PtFe₃ (P4/mmm) by PBEsol (remark: without LO-TO splitting) -> top optical phonon 281 cm⁻¹
MgIn (Pm-3m) by MACE-MPA-0 (machine-learned potential) (remark: without LO-TO splitting) -> top optical phonon 154 cm⁻¹
2H-gallium arsenide, under biaxial strain of +3% in the (0001) plane by PBE+D3(BJ) (remark: without LO-TO splitting) -> top optical phonon 254 cm⁻¹ [lab value: GaAs (P63mc): highest zone-centre phonon = 267 cm⁻¹ (nanostructure, Raman scattering at room temperature)]
La2NiMnS6 (Fm-3m) by MACE-MPA-0 (machine-learned potential) (remark: without LO-TO splitting) -> top optical phonon 356 cm⁻¹